Computed values

| formula | space group | case | functional | remark | result | experimental value |
|---|---|---|---|---|---|---|
| orthorhombic ZnCr2ZrSe6 | Pmc2_1 | - | r²SCAN+rVV10 | the magnetic order is undecided | largest local moment 2.90 Bohr magnetons; volume magnetization μ0M 0.32 T; E(lowest non-FM order) − E(FM) 0.0 meV per magnetic atom | - |
| Re3FeB4 | P-6m2 | - | r2SCAN | - | mass density 13.21 g/cm^3; energy relative to the most stable decomposition products 148 meV/atom; E_coh per atom 6.72 eV atom⁻¹; density of states at the Fermi level 0.36 per eV per atom | - |
| orthorhombic Zr5Os2B8 | Immm | - | r2SCAN | - | mass density 8.83 g/cm^3; energy relative to the most stable decomposition products 126 meV/atom; E_coh per atom 7.09 eV atom⁻¹; density of states at the Fermi level 0.26 per eV per atom | - |
| Mn2Fe2O7 | Fd-3m | - | r2SCAN | - | magnetic moment per atom 0.36 μB per atom | - |
| Ni3Pd2Cu | P4/mmm | (110) surface | r2SCAN | - | surface energy 1.86 J/m² | - |
| pure-silica chabazite (SiO2) | R-3m | - | r²SCAN+rVV10 | - | calculated VBM–CBM gap 6.46 eV | SiO2 (α-quartz, P3121): band gap = 8.9 eV |
| triclinic Cu3VO6 | P-1 | - | r2SCAN | - | ΔHf -1.33 eV atom⁻¹ | - |
| spinel MnCr2O4 | - | - | HSE06 | - | calculated VBM–CBM gap 3.82 eV | band gap = 2.5 eV (single crystal, 10 K, optical conductivity onset from reflectivity) |
| NaBeSb | P63/mmc | - | r2SCAN | - | atomic volume 23.1 Å³/atom | volume = 23.10 Å³/atom (diffraction) |
| tetragonal Sc4N | P4/mmm | - | r2SCAN | - | largest local moment 0.51 Bohr magnetons; volume magnetization μ0M 0.29 T; magnitude of the spin polarisation of the Fermi-level density of states 6 % | - |
| cubic BaGe2 | P4_332 | - | HSE06 | - | calculated VBM–CBM gap 0.47 eV | BaGe2 (orthorhombic, Pnma): band gap = 1.0 eV |
| CrVF8 | Cmcm | - | r²SCAN+U+rVV10 | the magnetic order is undecided | magnetic moment per atom 0.30 μB per atom | - |
| orthorhombic BiMnRhSe4 | Pnma | - | r²SCAN+rVV10 | - | mass density 7.38 g/cm^3; energy relative to the most stable decomposition products 51 meV/atom; E_coh per atom 3.80 eV atom⁻¹ | - |
| BaPbLa2Ni2Ru2O12 | R-3 | - | r2SCAN | - | ΔHf -2.08 eV atom⁻¹ | - |
| rock-salt TiN | Fm-3m | - | r2SCAN | - | atomic volume 9.5 Å³/atom | volume = 9.49 Å³/atom (diffraction) |
| monoclinic BaCoGaN2 | P2_1 | - | r2SCAN | - | magnetic moment per atom 0.00 μB per atom | - |